Calculated properties

[PBE] Ir2Pd2GeSi in P3m1, trigonal, ε_biax = +1% in the (10-10) plane: lattice constant c = 6.263 Å, density = 12.61 g/cm³, mean distance to the nearest neighbour = 2.470 Å, shortest distance from Ge to its first shell of neighbours = 2.458 Å, longest distance from Ge to its first shell of neighbours = 2.574 Å, strain normal to the (10-10) plane = -1.192 %
[PBEsol] MnSe in P63/mmc, hexagonal, 8 GPa (remark: not the ground state; doubtful): lattice constant c = 5.520 Å [observed: MnSe (NiAs type, P63/mmc) at ambient pressure: a = 3.87, c = 6.3 Å (powder, 4.2 K, neutron diffraction)]
[PBEsol] Ga2CS in P3m1, trigonal, ε_biax = +1.2% in the (10-10) plane: lattice constant c = 6.208 Å, density = 4.602 g/cm³, strain normal to the (10-10) plane = -0.564 %
[PBEsol] Ta4Ru2C3N3 in P-62m, hexagonal, ε_biax = -3% in the (10-10) plane: lattice constant c = 5.508 Å, density = 13.71 g/cm³, mean distance to the nearest neighbour = 2.136 Å, shortest distance from N to its first shell of neighbours = 2.129 Å, longest distance from N to its first shell of neighbours = 2.262 Å, strain normal to the (10-10) plane = 2.313 %
[r2SCAN] La5AgPb3 in P63/mcm, hexagonal, ε_biax = +2.4% in the (10-10) plane: lattice constant c = 7.172 Å, density = 7.832 g/cm³, mean distance to the nearest neighbour = 3.303 Å, shortest distance from La to its first shell of neighbours = 3.175 Å, longest distance from La to its first shell of neighbours = 3.765 Å, strain normal to the (10-10) plane = -1.932 % [observed: unstrained La5AgPb3 (P63/mcm): a = 9.774, c = 6.89 Å (powder X-ray diffraction)]
[r2SCAN+D3(BJ)] ordered ZrSe1.5Te0.5 in P3m1, trigonal (remark: doubtful): lattice constant c = 13.31 Å
[PBEsol] Sr2TiNbO6 in P4/mmm, tetragonal, -3% strain applied along the [100] axis: lattice constant c = 7.974 Å, density = 5.607 g/cm³, mean distance to the nearest neighbour = 2.099 Å, shortest distance from Ti to its first shell of neighbours = 1.920 Å, longest distance from Ti to its first shell of neighbours = 1.992 Å, mean transverse strain = 0.647 %
[PBEsol] defect chalcopyrite HgAl2Se4, ε_biax = -1.5% in the (110) plane: lattice constant c = 10.62 Å, density = 5.445 g/cm³, mean distance to the nearest neighbour = 2.434 Å, shortest distance from Se to its first shell of neighbours = 2.395 Å, longest distance from Se to its first shell of neighbours = 2.653 Å, strain normal to the (110) plane = 1.072 % [observed: HgAl2Se4 (spinel, Fd-3m): density 6.06 g/cm³ (metastable high-pressure phase, X-ray density); unstrained HgAl2Se4 (defect chalcopyrite, I-4): a = 5.708, c = 10.74 Å (298 K)]